Computed values

crystal & symmetry & case & functional & result & measured \\
\hline
Bi$_{2}$TlO$_{4}$Br & No. 129 & - & r²SCAN+rVV10 & enthalpy of formation -1.07 eV atom⁻¹ & - \\
AlCa$_{3}$Sb$_{3}$ & No. 64 & - & r²SCAN+rVV10 & theoretical density 4.03 g/cc; energy relative to the most stable decomposition products 27 meV per atom; cohesive energy E$_{c}$ 3.68 eV atom⁻¹ & AlCa3Sb3 (Pnma): density 4.14 g/cm³ (theoretical density from unit cell) \\
CrVO$_{5}$P & No. 15 & - & r²SCAN+U & largest atomic magnetic moment 2.36 μ_B; spontaneous magnetization 0.00 T; energy by which FM order is favored over the best competing order -175 meV per magnetic atom & - \\
Cu$_{8}$Na$_{3}$Se$_{8}$ & No. 123 & - & r²SCAN+rVV10 & cell volume per atom 20.1 A^3/atom & - \\
AlLu$_{2}$Si$_{2}$ & No. 71 & - & DFT (PBE) & cell volume per atom 19.1 A^3/atom & volume 19.07 Å³/atom (diffraction) \\
PdCs$_{2}$ClF$_{3}$ & No. 38 & - & hybrid DFT (HSE06) & theoretical smallest direct band-gap energy E$_{g}$,dir 3.90 eV & - \\
LuPbRbF$_{6}$ & No. 2 & spin-paired calculation & DFT (PBE) & cell volume per atom 16.2 A^3/atom & - \\
Sr$_{3}$Na$_{2}$Si$_{5}$ & No. 63 & - & DFT (PBE) & theoretical band-gap energy 0.00 eV & - \\
orthorhombic Sb2Se3 & Pnma & - & DFT (PBE) & enthalpy of formation -0.26 eV atom⁻¹ & formation enthalpy -30.5 kcal/mol (298 K, high-temperature calorimetry) \\
TiCaSrO$_{4}$ & No. 129 & - & DFT (r2SCAN) & cell volume per atom 13.0 A^3/atom & - \\
SbAs$_{2}$Te$_{3}$I$_{3}$ & No. 12 & - & r²SCAN+rVV10 & theoretical density 5.76 g/cc; energy relative to the most stable decomposition products 6 meV per atom; cohesive energy E$_{c}$ 2.48 eV atom⁻¹ & - \\
CaSr$_{2}$O$_{3}$ & No. 15 & - & DFT (r2SCAN) & theoretical density 4.55 g/cc; energy relative to the most stable decomposition products 26 meV per atom; cohesive energy E$_{c}$ 5.40 eV atom⁻¹ & - \\
NbOI$_{2}$ & No. 5 & - & HSE06+D3 & theoretical smallest direct band-gap energy E$_{g}$,dir 1.81 eV; bandgap calculated with spin–orbit coupling (SOC) 1.64 eV; theoretical density 5.86 g/cc; energy relative to the most stable decomposition products -31 meV per atom & NbOI2 (C2): optical gap 1.74 eV (nanostructure, 100 nm, optical absorption) \\
KMgInAs2 & P3m1 & - & HSEsol & theoretical band-gap energy 0.62 eV & - \\
2-MnP$_{4}$ & - & - & r²SCAN+rVV10 & enthalpy of formation -0.38 eV atom⁻¹ & - \\
cubic perovskite SnBaO$_{3}$ & - & - & hybrid DFT (HSE06) & theoretical band-gap energy 2.64 eV & band gap 2.99 eV (cubic perovskite, single crystal, 298 K, indirect, melt-grown, undoped, optical absorption) \\
uranium nickel phosphide UNi$_2$P$_2$ & I4/mmm, no. 139 & - & the Hubbard-I limit (on PBEsol, with multiplets scaled as the lanthanides' are) & valency of the f-element ion within the Hubbard-I approximation 4; energy cost of promoting an electron from the occupied bands into the f states within Hubbard-I 0.2 eV & - \\
CoAlCrO4 & Imma & - & r²SCAN+U & cell volume per atom 9.9 A^3/atom & - \\
cotunnite-type SrH$_{2}$ & No. 62 & - & hybrid DFT (HSE06) & theoretical band-gap energy 4.16 eV & - \\
ReMnI$_{2}$Cl$_{4}$ & No. 5 & - & r²SCAN+U & theoretical band-gap energy 1.72 eV & - \\
AcPtGe & I41md & - & DFT (r2SCAN) & net magnetization 0.00 μB per atom & - \\
SrNaP & No. 189 & - & LAK & enthalpy of formation -0.96 eV atom⁻¹ & - \\
OsK$_{2}$Cl$_{4}$F$_{2}$ & No. 139 & - & r²SCAN+rVV10 & maximum spin polarization of the current over all directions 0.0 %; maximum altermagnetic spin splitting 0.00 eV; mean altermagnetic band splitting 0.000 eV & - \\
MgBa$_{3}$ON$_{2}$ & No. 123 & - & DFT (r2SCAN) & net magnetization 0.00 μB per atom & - \\
PtGd$_{2}$Sb$_{2}$ & No. 186 & - & DFT (r2SCAN) & enthalpy of formation -1.26 eV atom⁻¹ & - \\
Ni$_{3}$NbTa$_{2}$B$_{3}$ & No. 38 & - & DFT (PBE) & enthalpy of formation -0.56 eV atom⁻¹ & - \\
VSiN$_{2}$ & No. 166 & - & DFT (r2SCAN) & cell volume per atom 8.4 A^3/atom & - \\
AgKF$_{2}$ & No. 227 & - & r²SCAN+rVV10 & cell volume per atom 16.2 A^3/atom & - \\
LuAlO3 & I41/a & - & hybrid DFT (HSE06) & net magnetization 0.00 μB per atom & - \\
ReAg$_{2}$Cl$_{6}$ & No. 148 & - & HSE06+D3 & net magnetization 0.00 μB per atom & - \\
FeCuF$_{5}$ & No. 2 & - & r²SCAN+U & largest atomic magnetic moment 4.05 μ_B; spontaneous magnetization 0.00 T; energy by which FM order is favored over the best competing order -28 meV per magnetic atom & - \\
ZrHgAs$_{2}$O$_{6}$ & No. 148 & - & DFT (r2SCAN) & enthalpy of formation -1.79 eV atom⁻¹ & - \\